- H2 Hf1 S1 (R3m): AMSET without the carriers' screening of phonons (r²SCAN's bands fitted to HSE06's, with spin-orbit coupling) AMSET electron drift mobility at T = 600 K 65 cm²/Vs, n-type PF_max at 600 K calculated with AMSET 40.5 μW/(cm K²), Seebeck coefficient calculated with AMSET at 600 K and an electron concentration of 10¹⁹ cm⁻³ -413 uV/K, maximum n-type thermoelectric figure of merit at 600 K for an assumed κL 1.29, electron mobility μe at 600 K along the second-highest-mobility axis (AMSET) 89 cm²/Vs, electron POP scattering rate at 600 K (undoped crystal) 40.5 per ps
- MnWO4 (P2/c), temperature: 300, mass of: Mn, mass: 183.8: Boltzmann equation in r²SCAN+U, with Mn's mass set to 183.8 (remark: without scattering by spins) r2SCAN+U phonon thermal conductivity in the b direction at 300 K from the Boltzmann transport equation with one element's atomic mass changed 3.20 W/m·K, c-axis lattice thermal conductivity at 300 K from the Boltzmann transport equation in r2SCAN+U with the atomic mass of one element modified 7.59 W/m·K
- κ-Hf9W4Fe: DFT-r2SCAN bulk modulus B 145 GPa
- alpha-quartz silicon dioxide: r²SCAN+rVV10 modulus of rigidity (G) 45 GPa, Young's modulus 100 GPa [experiment: shear modulus 44.3 GPa (295 K, Voigt-Reuss-Hill average of measured elastic constants), Young's modulus 76 GPa (quartz, single crystal, whisker, along whisker axis)]
- Cu3 Ge1 Se4 (211) (I-42m): r²SCAN+rVV10 surface energy γ 0.7 J/m2
- Au2 Y5 (11-3) (C2/c): DFT-r2SCAN workfunction 3.2 eV
- O4 W1 Zn2 (C2/c): DFT-r2SCAN average volume per atom 13 Å³/atom
- Cu1 I1 In2 Se3 (Cm): HSE06 with spin-orbit coupling n-region electron density-of-states mass mde 0.21 m0, calculated Eg^dir − Eg 0.00 eV
- Cd1 Ge2 Y2 (P4/mbm): isotropic Eliashberg theory in r²SCAN isotropic Eliashberg Tc 0.0 K
- Si1 Sn1 Te3 (P2_1/c), temperature: 300: r²SCAN+rVV10 lattice thermal conductivity along [001] at 300 K obtained by solving the BTE with r2SCAN force constants 0.63 W/m·K
- Mn2 O6 Pb1 (P-31m): Boltzmann equation in r²SCAN+U (remark: without scattering by spins) κL,max/κL,min (r2SCAN+U, 300 K) 1.12, smallest eigenvalue of the κ_lat tensor (r2SCAN+U, T = 300 K) 17.02 W/m·K, average lattice thermal conductivity at 300 K from the Boltzmann transport equation with r2SCAN+U 18.44 W/m·K
- B6 Hf2 Ta1 (P6/mmm): DFT-r2SCAN average volume per atom 10 Å³/atom
- AlSb (F-43m), (331) surface: r²SCAN+rVV10 (remark: may be polar) surface energy γ 1.0 J/m2
- Al1 Cu1 Te4 Zn2 (I-42m): AMSET without the carriers' screening of phonons (r²SCAN's bands fitted to HSE06's, with spin-orbit coupling) relative contribution of polar optical phonons to hole scattering in the pure crystal at 600 K 95 %, best-to-worst-axis S²σ ratio at 600 K from AMSET, at the hole concentration that maximises the best-axis S²σ 1.1, maximum p-type power factor along the best axis at 600 K from AMSET 17.7 μW/(cm K²), AMSET electrical conductivity at 600 K for a hole concentration of 10¹⁹ cm⁻³ 54 S/cm, μh (p = 10¹⁹ cm⁻³, 600 K, AMSET) 34 cm²/Vs
- Cd2 Mn1 Te3 (P3m1): DFT-r2SCAN αV/3 at 300 K (r2SCAN, full QHA) 5.5 ppm/°C, fraction of the positive contribution to thermal expansion canceled by modes with negative Grüneisen parameters at 300 K (r2SCAN) 49 %
- Cu2 Mg1 S2 Se2 Si1 (Pmn2_1): DFT-HSE06 average volume per atom 21 Å³/atom
- Al5 O12 Sc3 (Ia-3d): r²SCAN0, of the electrons alone, at long wavelengths birefringence δ 0.000, real part of the refractive index 1.834
- Ag1 Nb4 P2 Rb1 S20 (P1): HSEsol optical dielectric constant 5.12, lowest zone-center optical phonon frequency 25 cm^-1, highest zone-centre phonon wavenumber with the longitudinal-optical (LO) correction 641 cm^-1
- Co3 Ga2 Mn3 (R3m): DFT-r2SCAN maximum local moment m_max 3.41 μ_B, magnetization 0.74 T, absolute spin polarisation at the Fermi level 56 %, lowest energy among non-FM spin configurations, referenced to FM -108 meV per magnetic atom
- Ba2 Cu3 Gd1 O6 (P4/mmm): DFT-HSE06 (remark: with a line 84% as strong at 574 cm⁻¹) frequency ω of the mode with the highest IR intensity at the HSE06 level 336 cm^-1
- Al1 C2 Nb4 (P6_3/mmc): DFT-PBEsol modulus of rigidity (G) 111 GPa, Young's modulus 282 GPa
- Li2 Si2 Sr1 Zn2 (01-12) (R-3m): DFT-r2SCAN surface energy γ 0.6 J/m2
- Er1 H1 Se1 (11-22) (P-6m2): r²SCAN+rVV10 surface energy γ 1.3 J/m2
- CaSO3 (calcium sulfite) (R-3): DFT-HSE06 calculated VBM–CBM gap 6.4 eV
- ZrMoN (P4/nmm): r²SCAN with the coupling to phonons electronic heat capacity coefficient γel (r2SCAN functional) 4.38 mJ/(mol K²)
- CsPd2O3 (R-3m): DFT-r2SCAN modulus of rigidity (G) 27 GPa, Young's modulus 71 GPa
- Sc2 Se1 Si1 (I4_1/amd), temperature: 300: DFT-r2SCAN r2SCAN BTE 4ph share of heat-carrying phonon scattering at T = 300 K 9.4 %, r2SCAN BTE mean free path Λ50 at 50% thermal conductivity accumulation at 300 K 34.5 nm
- ordered Bi2Te2.5S0.5 (Cm): r²SCAN+rVV10 static dielectric constant 84
- Au1 Cu1 S1 (Cmme): DFT-HSE06 calculated VBM–CBM gap 2.8 eV
- Se5 Ti1 (Cmcm): r²SCAN+D4 bulk modulus B 30 GPa
- Hf4 Ni1 P1 (P4/mcc): G0W0 from r²SCAN G0W0 quasiparticle lifetime of electrons 2 eV above the Fermi level 4.9 fs, electron inelastic mean free path λ at 2 eV in the G0W0 approximation 1.8 nm, electron inelastic mean free path λ at 5 eV in the G0W0 approximation 0.5 nm, G0W0 hole lifetime at 2 eV 4.3 fs, G0W0 hole inelastic mean free path at 2 eV 0.7 nm
- Mg2ZnS3 (Cc): DFT-HSE06 average volume per atom 22 Å³/atom